Calculated properties

r²SCAN+rVV10 predicts that orthorhombic YBiIrO5 [Pmm2] has a mean atomic volume of 13.1 Å^3/atom.
r²SCAN+U gives MoSbO4 [P-421m] a calculated minimum direct band gap of 1.06 eV.
r²SCAN+U+rVV10 predicts that monoclinic ZrV2O5 [P21/c] has a largest atom-resolved magnetic moment of 1.48 μ_B, a μ_0M_s of 0.00 T and a magnetic energy difference ΔE = E_other − E_FM (lowest-energy other order) of -10 meV per magnetic atom.
r²SCAN+rVV10 gives Mn2SBr2 [Cmcm] an E_form of -1.08 eV/atom.
r²SCAN gives monoclinic MgMo2O7 [C2] a bulk modulus K of 48 GPa.
optB86b-vdW predicts that rhombohedral Zn2ScAlS5 [R3m] has a calculated VBM–CBM gap of 1.70 eV.
the RPA on formation and cohesion (on r²SCAN's orbitals) predicts that tetragonal TiBe12 (remark: from hcp Ti) has an E_f (RPA) of -0.14 eV/atom.
r²SCAN predicts that monoclinic Mg2IrO4 [C2/m] has a largest atom-resolved magnetic moment of 0.28 μ_B, a μ_0M_s of 0.00 T, a modulus of the electron spin polarization P(E_F) of 0.00 % and a magnetic energy difference ΔE = E_other − E_FM (lowest-energy other order) of -15.1 meV per magnetic atom.
r²SCAN+rVV10 gives YBi2SbTe6 [C2/m] a mean atomic volume of 34.6 Å^3/atom.
r²SCAN gives Lu3Fe2Si3 [Cmcm] a bulk modulus K of 103 GPa.
r²SCAN+rVV10 predicts that SrGa2BiAs [P2/m] has a ρ of 6.16 g/cc, an E_hull (compound itself excluded from the hull) of 76 meV/atom, an E_coh per atom of 3.27 eV/atom and a Fermi-level density of states of 0.01 per eV per atom.
r²SCAN predicts that trigonal ScAg2Sn [P3m1] has a ρ of 7.69 g/cc, an E_hull (compound itself excluded from the hull) of 21 meV/atom, an E_coh per atom of 3.61 eV/atom and a Fermi-level density of states of 0.24 per eV per atom.
r²SCAN predicts that GeSe2S [P21/c] has a mean atomic volume of 27.5 Å^3/atom.
r²SCAN gives T′-Nd2CuO4 (remark: 4f moments left out) a largest atom-resolved magnetic moment of 0.48 μ_B, a μ_0M_s of 0.00 T and a magnetic energy difference ΔE = E_other − E_FM (lowest-energy other order) of -44 meV per magnetic atom. Experimentally, it has an ordered moment of 1.3 μB (for Nd, 0.4 K, neutron diffraction).
r²SCAN gives monoclinic AlIr(OH)6 [P21] a shear modulus of 69 GPa and a Young's modulus of 169 GPa.
r²SCAN predicts that Mn4NiRhAlGe [Pmm2] has a shear modulus of 50 GPa and a Young's modulus of 131 GPa.